Simulation summary

Compound	Symmetry	Functional	C44 [GPa]	VRH Poisson's ratio	Longitudinal sound velocity v_l (polycrystalline) [km s⁻¹]	Isotropic aggregate V_S [km s⁻¹]	Elastic-constant Debye temperature T_D [K]	measured
Bi₂TiAlO₆ (bismuth titanium aluminum oxide)	P4/mmm	MACE-MPA-0 (machine-learned potential)	92.97	0.289	5.630	3.065	447.6	-
InNi₃ intermetallic	I4/mmm	SevenNet-l3i5 (machine-learned potential)	79.42	0.357	4.824	2.276	324.3	InNi3 (P63/mmc): Debye temperature = 297 K (single crystal, calorimetric, low-temperature specific heat)